Compound	Space group	Case	Functional	Remark	Result	experimental value
Ag6AsPO8	R3, rhombohedral	-4.5% biaxial strain in the (10-10) plane	AM05	doubtful: the gap is so narrow that the bands may be crossed or inverted	calculated band-gap energy 0.11 eV	-
ScHfNO2	I2_12_12_1, orthorhombic	+2% biaxial strain in the (001) plane, other dimensions held	sX-LDA	-	calculated lowest direct band-gap energy E_dir 3.468 eV	-
PtAgSn6	R-3, rhombohedral	-	PET-OMAD-S (machine-learned potential)	-	heat of formation -0.10 eV per atom	-
Pb2As2S3Po2	P-3m1, trigonal	-	rVV10	-	crystal density 7.149 g/cm³; nearest-neighbor distance averaged over all atoms 2.921 Å; lattice parameter a 4.162 Å; unit-cell parameter c 16.70 Å; mean distance between the arsenic site and the 6 closest atoms 2.900 Å	-
VMnCoCu	Pmmm, orthorhombic	-	LDA	doubtful	magnetocrystalline anisotropy energy E_MCA (positive favors an easy axis) -0.018 meV atom⁻¹; magneto-crystalline anisotropy energy (MAE) per volume (positive values favour an easy axis) -0.270 MJ/m³; atomic orbital magnetic moment (most magnetic element) 0.022 μB; ν (Hill average) 0.295; longitudinal wave speed cL in a polycrystal 6.650 km/s; shear sound speed (polycrystalline) 3.585 km/s	-
CdZn4S2Se3	R3m, rhombohedral	+2.4% biaxial strain in the (0001) plane	M05	-	calculated band-gap energy 3.09 eV	-
WSSe	Pm, monoclinic	-	GFN1-xTB (tight binding)	doubtful: it relaxed to a cell whose proportions differ from the given one's by over 8%	hole effective mass (harmonic mean over directions) 0.716 m_0	-
CClN	I4mm, tetragonal	-	SevenNet-0+D3(BJ) (machine-learned potential)	-	lowest optical-branch frequency at the BZ center (negative for an imaginary mode) 94.30 cm⁻¹	-
HCl3	P2_1/m, monoclinic	-	rev-vdW-DF2	-	median of the optical transition energies 9.674 eV	-
Ti8Fe6IrPt	I4/mmm, tetragonal	-2% biaxial strain in the (110) plane	PET-MAD-S 1.6 (machine-learned potential)	doubtful: the cell isn't fully relaxed	cell volume per atom 13.1 Å³ per atom	-
NaLiHfTeO6	R3	-	HSE06+BSE	-	binding energy of the first direct exciton 1.120 eV; lowest bright exciton energy 3.986 eV; 589 nm reflectivity 10.41 %; real refractive index (589 nm) 1.953	-
Cu6In2BiSb	P-6m2, hexagonal	-	LDA	-	cell volume per atom 16.9 Å³ per atom	-
A15 V3Ge	Pm-3n, cubic	+1% uniaxial strain along [110]	vdW-DF3-opt1	-	electronic density of states near the Fermi level (within about 0.2 eV) 1.538 states/eV per atom; total energy per atom referenced to zero strain -0.075 meV atom⁻¹; axial stress under uniaxial loading (tensile positive) 0.950 GPa	-
NaH6PO6	P2_12_12_1, orthorhombic	at 2.5 GPa	r2SCAN	-	lattice parameter a 6.163 Å; b-axis lattice constant 7.015 Å; crystal density 2.130 g/cm³; nearest-neighbor distance averaged over all atoms 1.192 Å; minimum first-shell distance around Na 2.274 Å; longest Na bond length in the first coordination shell 2.384 Å	NaH6PO6 (orthorhombic, P212121) at ambient pressure: density = 1.91 g/cm³ (298 K); NaH6PO6 (P212121): a = 6.606, b = 7.275, c = 11.384 Å (diffraction, on the paper's own axes)
ScIrPdB2	I-4m2, tetragonal	-	HSE06	without LO-TO splitting	top zone-centre optical mode 665 cm⁻¹	-
TaW3	Immm, orthorhombic	-3% biaxial strain in the (100) plane	r2SCAN	-	lattice parameter a 3.282 Å; b-axis lattice constant 4.384 Å; unit-cell parameter c 8.794 Å; crystal density 19.23 g/cm³; nearest-neighbor distance averaged over all atoms 2.727 Å; minimum first-shell distance around W 2.723 Å	-
Zn8Se3Te5	P3m1	-	WC	-	calculated band-gap energy 0.67 eV	-
HgSn2Zn3O6	P4mm, tetragonal	-	rev-vdW-DF2	-	cell volume per atom 15.1 Å³ per atom	-
AgZnIn2	R-3m, rhombohedral	-2.4% biaxial strain in the (0001) plane	LDA	-	electronic density of states near the Fermi level (within about 0.2 eV) 0.304 states/eV per atom; Fermi velocity averaged over the Fermi surface 9.669 10⁵ m/s	-
NiPd3InBi	P3m1, trigonal	-	PET-OMat-S (machine-learned potential)	-	heat of formation -0.19 eV per atom	-
EuMgAl3	I-4m2, tetragonal	-	PBEsol	-	heat of formation -0.25 eV per atom	-
Nb3Cr2	P4/mmm, tetragonal	-	r2SCAN	-	cell volume per atom 15.3 Å³ per atom	-
ZnInAsSe	R3m, rhombohedral	+1.5% biaxial strain in the (0001) plane	WC	-	cell volume per atom 25.9 Å³ per atom	-
Cr3Fe5	Cmmm, orthorhombic	-	MEAM (force field)	-	lowest optical-branch frequency at the BZ center (negative for an imaginary mode) 70.31 cm⁻¹	-